According to PET-OMat-S (machine-learned potential), trigonal GaBN$_2$(11-20) in P3m1, no. 156 (7.2 Å thick) has a surface formation energy of 0.5 J m⁻².

At the DFT (PBE) level, w-aluminum nitride(10-10) (10.8 Å thick) shows an average nearest-neighbor distance of 1.848 Å, a distance between the top and bottom atomic planes of the slab of 8.934 Å and a shortest interatomic distance of 1.775 Å.

At the DFT (PBE) level, orthorhombic TiAlAs(010) in Fdd2, no. 43 (6.7 Å thick) shows an average nearest-neighbor distance of 2.621 Å, a distance between the top and bottom atomic planes of the slab of 4.952 Å and a shortest interatomic distance of 2.537 Å.

At the DFT (PBEsol) level, rhombohedral Si$_2$CGe(11-20) in R3m, no. 160 (6.7 Å thick) (remark: doubtful: the cells may differ in a second way, such as a distortion that only some of them made, so their differences needn't come from the stated change) shows an average nearest-neighbor distance of 1.999 Å.

According to DFT (PBE), TaN in P-62m has an a-axis length of 5.225 Å, a c-axis lattice parameter of 2.920 Å, a mass density of 14.07 g/cc, an average nearest-neighbor distance of 2.091 Å and a shortest interatomic distance of 2.050 Å. In the lab, TaN (P-62m) shows a = 5.191, c = 2.906 Å (ε, hexagonal) and a density of 14.36 g/cm³ (hexagonal, theoretical density).

At the PET-OMat-S (machine-learned potential) level, a neutral missing Sb atom ($\mathrm{V_{Sb}}$) (site 6 of 6) in triclinic Sb$_6$SeTe$_8$ in P1, no. 1 (supercell size: 30 atoms, reference: pure elements) shows a formation enthalpy of 1.7 eV.

According to DFT (PBEsol), tetragonal SnO$_2$ (tin dioxide) in P4$_2$/nmc, no. 137 has a volume per atom of 12 Å³/atom. As measured, SnO2 (P42/mnm) has a volume of 11.97 Å³/atom (diffraction).

According to DFT (PBE), hcp potassium(0001) in P6$_3$/mmc, no. 194 (7.8 Å thick) has a distance between the top and bottom atomic planes of the slab of 3.838 Å.